Q: What does r²SCAN give for tetragonal Zr₃Au₂In (P4/mmm, #123)?
A: The calculated band-gap energy is 0.00 eV.

Task: estimate the HSEsol+SOC result for orthorhombic Pt₂CdZn (Pmmm, #47) (same cell size and shape as Pt₂AgZn).
Answer: calculated band-gap energy 0.00 eV

Task: estimate the HSE result for Heusler MnRh₂Al.
Answer: calculated band-gap energy 0.00 eV

Task: estimate the HSE03 result for tetragonal La₃Zn₂Sn (P4/mmm, #123) (same cell size and shape as La₃Zn₂Al).
Answer: calculated band-gap energy 0.00 eV

Q: What does DFT-LDA give for cubic SrPd₇ (Fm-3m, #225) (same cell size and shape as CaPd₇)?
A: The calculated band-gap energy is 0.00 eV.

Q: What does HSE06+D3 give for hexagonal ZrS₂ (P6₃mc, #186) ((0001) biaxial strain, ε = -4.5%)?
A: The calculated band-gap energy is 1.28 eV.
In experiments on unstrained ZrS2 (P-3m1), the band gap is 1.82 eV.

Q: What does MGGAC give for tetragonal Sc₂InAlN₄ (P4mm, #99)?
A: The calculated band-gap energy is 0.89 eV.

Q: What does HSE give for trigonal Hf₂ZrCN₂ (P3m1, #156) (+3% strain along [11-20], no Poisson relaxation)?
A: The calculated band-gap energy is 0.00 eV.

Q: What does TM give for palmierite-type Ba₃V₂O₈ ((0001) biaxial strain, ε = -1.5%)?
A: The calculated band-gap energy is 3.85 eV.
When unstrained Ba3V2O8 (rhombohedral, R-3m) is measured, the optical gap is 4.0 eV (fundamental absorption boundary, optical absorption).

Q: What does GGA-PBEsol give for monoclinic RbHS (P2₁/m, #11)?
A: The calculated band-gap energy is 3.04 eV.

Q: What does HSE give for monoclinic AlScN₂ (C2/m, #12) ((100) biaxial strain, ε = +3%)?
A: The calculated band-gap energy is 1.93 eV.

Q: What does HSE give for 4H-ZnS (P63mc) (+1.2% uniaxial strain along [11-20])?
A: The calculated band-gap energy is 3.39 eV.
Experimentally, unstrained ZnS (4H, P63mc) has a band gap of 3.85 eV.

Q: What does GGA-PBEsol give for trigonal CsNbTeO₆ (P312, #149)?
A: The calculated band-gap energy is 1.88 eV.

Task: estimate the GAM result for tetragonal YGa₂AlN₄ (I-4, #82).
Answer: calculated band-gap energy 2.22 eV

Q: What does HSE12 give for tetragonal Pt₂CoAl (P4/mmm, #123)?
A: The calculated band-gap energy is 0.00 eV.

Q: What does M06-SX give for monoclinic Bi₂Se₃ (C2/m, #12)?
A: The calculated band-gap energy is 1.04 eV.
Experimentally, Bi2Se3 (tetradymite type, R-3m) has a band gap of 0.28 eV.

Task: estimate the HSE result for rhombohedral SrIrZn₂ (R3m, #160) ((0001) biaxial strain, ε∥ = -4.5%, ε⊥ = 0).
Answer: calculated band-gap energy 0.00 eV

Q: What does DD-r²SCANH give for triclinic InCdBiBr₅Cl (P1, #1)?
A: The calculated band-gap energy is 4.33 eV.

Task: estimate the GGA-PBEsol result for Pb4S3Se (Pmmn).
Answer: calculated band-gap energy 1.08 eV

Task: estimate the HSE result for tetragonal TiIn (P4/mmm, #123).
Answer: calculated band-gap energy 0.00 eV

Q: What does DD-RSH-CAM give for wolframite-type ZnMoO₄ ((100) biaxial strain, ε = -1.5%)?
A: The calculated band-gap energy is 4.72 eV.
Experiment gives unstrained ZnMoO4 (wolframite, P2/c) a band gap of 3.22 eV.

Task: estimate the r²SCAN result for NaInO2 (I-42d).
Answer: calculated band-gap energy 1.93 eV
As measured, NaInO2 (rhombohedral delafossite, R-3m) has a band gap of 3.9 eV (powder, diffuse reflectance spectroscopy).

Task: estimate the HSE result for tetragonal Li₄NiZn₃ (P4/mmm, #123).
Answer: calculated band-gap energy 0.00 eV

Q: What does r²SCAN give for Al8NP7 (P-4m2) (at 6 GPa)?
A: The calculated band-gap energy is 1.13 eV.

Task: estimate the HSE result for cubic LaSc₃N₄ (P-43m, #215) (same cell size and shape as YSc₃N₄).
Answer: calculated band-gap energy 3.23 eV

Q: What does rev-vdW-DF2 give for monoclinic W₃Ni₂ (C2/m, #12)?
A: The calculated band-gap energy is 0.00 eV.

Task: estimate the PBEsol+DMFT result for trigonal Ta₅NbCN₂ (P3m1, #156).
Answer: calculated band-gap energy 0.00 eV

Q: What does rVV10 give for monoclinic Mo₂SeTe₃ (Pm, #6) (+3% strain along [100], no Poisson relaxation)?
A: The calculated band-gap energy is 0.00 eV.

Q: What does AM05 give for rhombohedral HgZn₄S₄Te (R3m, #160) (remark: doubtful: the gap is so narrow that the bands may be crossed or inverted)?
A: The calculated band-gap energy is 0.13 eV.

Task: estimate the HISS result for CdPtSn2O6 (Cmmm) (at 1.5 GPa) (remark: doubtful).
Answer: calculated band-gap energy 1.14 eV

Task: estimate the PBEsol+DMFT result for Y2Co4SiGeAs2 (Amm2).
Answer: calculated band-gap energy 0.00 eV

Q: What does B1WC give for orthorhombic OsBiSb (Pmn2₁, #31)?
A: The calculated band-gap energy is 0.84 eV.